PBEsol run on HgZn3SSe3 [Cm] finished: volume per atom = 23.0 A^3/atom
r²SCAN+rVV10 run on SrPb2Br6 [R-3m], on the lattice of CaPb2Br6 finished: m_e* = 0.43 m₀
BEEF-vdW run on Na2TiFCl4 [P4/mmm] finished: density of states N(E) averaged over approximately E_F ± 0.2 eV = 0.400 states/eV per atom, DOS spin polarization near E_F = 100 %, largest single-site spin moment (m_max) = 0.874 μ_B
LDA run on MgNb2S4 [Imm2], at a pressure of 4 GPa finished: volume per atom = 17.1 A^3/atom
MACE-MPA-0 (machine-learned potential) run on CsInTlBi [R3m] finished: volume per atom = 43.5 A^3/atom
HSE06 run on MnHgBr2 [C2/m] finished: calculated bandgap = 2.70 eV
HSE12s run on GdScCu4 [Pmma] finished: magnetic moment = 1.25 μ_B/atom
AM05 run on ZrNb3Pt8 [Immm] finished: calculated bandgap = 0.00 eV
LC-ωPBE run on CdBe2S3 [Cc], on the lattice of MgBe2S3 finished: calculated minimum direct band gap = 8.901 eV, optical transition energy (median) = 12.89 eV
N12 run on Hf3VNi4 [P4/mmm] finished: density of states N(E) averaged over approximately E_F ± 0.2 eV = 1.111 states/eV per atom, DOS spin polarization near E_F = 3.48 %, largest single-site spin moment (m_max) = 0.969 μ_B, K_u = 0.164 MJ/m³, orbital magnetic moment of the most magnetic element = 0.008 μ_B
HSE06 run on B2 MgY [Pm-3m] finished: C44 = 46.59 GPa, ν_VRH = 0.242, longitudinal acoustic velocity (polycrystalline average) = 4.886 km s⁻¹, transverse acoustic velocity v_T in polycrystalline form = 2.852 km s⁻¹, elastic Debye temperature θ_D = 311.1 K [experiment: C44 39 GPa]
r²SCAN+D3(BJ) run on C5FeO5 [C2/c], (001) in-plane biaxial strain of +2% finished: volume per atom = 15.4 A^3/atom [experiment: unstrained C5FeO5 (C2/c): volume 16.01 Å³/atom (diffraction)]